According to DFT-PBE, neutral V_Ti (site 2 of 2) in ordered Hf0.5Ti0.5N (P2/m) (24-atom cell, from the pure elements) has an energy of formation of 2.3 eV. At the DFT (LDA) level, neutral V_O (next to 3 Mg and 1 Zn) in MgCdZnO3 (P3m1) (36-atom cell, from the pure elements) (remark: doubtful: it includes the strain energy of another functional's geometry) shows an energy of formation of 5.9 eV. At the DFT-PBEsol level, the (110) surface of rock-salt SrTe (Fm-3m) (4.7 Å film) shows an ionization energy of 4.6 eV. At the DFT-HSE06 level, zinc indium selenide (I-4) (under -1% of biaxial strain in the (001) plane) shows a theoretical largest gap near EF of 1.976 eV and a theoretical energy separation between the highest filled and lowest empty states of 1.976 eV. Experiment gives unstrained ZnIn2Se4 (defect chalcopyrite, I-4) a band gap of 1.82 eV (298 K). At the PET-OMat-S+D3(BJ) (machine-learned potential) level, an atomically thin sheet of HfPt2SSe5 (Cm) (1 layer) shows a ΔEf of -0.6 eV per atom. According to DFT-PBEsol, the (1 0 0) PbSnOF2 surface (Pmmn) (8.0 Å film) has an electron affinity (EA) of 3.3 eV. According to DFT-r2SCAN, the (0001) Pt2Ga3 surface (P-3m1) (15.8 Å film) (remark: doubtful) has a DOS near EF (about ±0.2 eV) of 0.207 states/eV per atom. At the DFT-PBE level, the (1 0 0) In6Al surface (C2/m) (11.7 Å film) (remark: doubtful) shows a DOS near EF (about ±0.2 eV) of 0.502 states/eV per atom. According to DFT-PBEsol, Cs3RbAs4O8 (Pm) (remark: doubtful) has a hole effective mass mh* harmonically averaged over directions of 4.835 m_e. At the DFT-PBEsol level, Na3InCo2O6 (C2/m) (remark: doubtful) shows a hole effective mass mh* harmonically averaged over directions of 3.513 m_e. According to DFT-PBE, the (0001) phenacite-type germanium nitride surface (7.7 Å film) has an electron affinity (EA) of 5.1 eV. According to DFT-r2SCAN, Na2Mg2SbAs (Pmma) (remark: doubtful: it includes the strain energy of another functional's geometry) has a ΔEf of -0.7 eV per atom. According to PET-OMAD-S (machine-learned potential), B4 magnesium oxide has a volume of 12 Å³/atom. Measurements on MgO (Fm-3m) find a volume of 9.34 Å³/atom (diffraction). According to DFT-PBE, ordered PbS0.5Se0.5 (Cm) (remark: doubtful) has an electron effective mass of 0.19 m_e. According to DFT-PBE, the (1 0 0) WHfO4 surface (Pmn21) (7.6 Å film) has a work function Φ of 2.9 eV. At the DFT-PBE level, a neutral W vacancy in 2H-WSe2 (P63/mmc) (under +0.8% of biaxial strain in the (0001) plane, 24-atom cell) (remark: doubtful: the moment doesn't fit the electron count, so bands are partly filled on this k-mesh) shows a net magnetic moment of the simulation cell (spin only) of 0.720 Bohr magnetons and a maximum site-projected spin moment of 0.151 Bohr magnetons.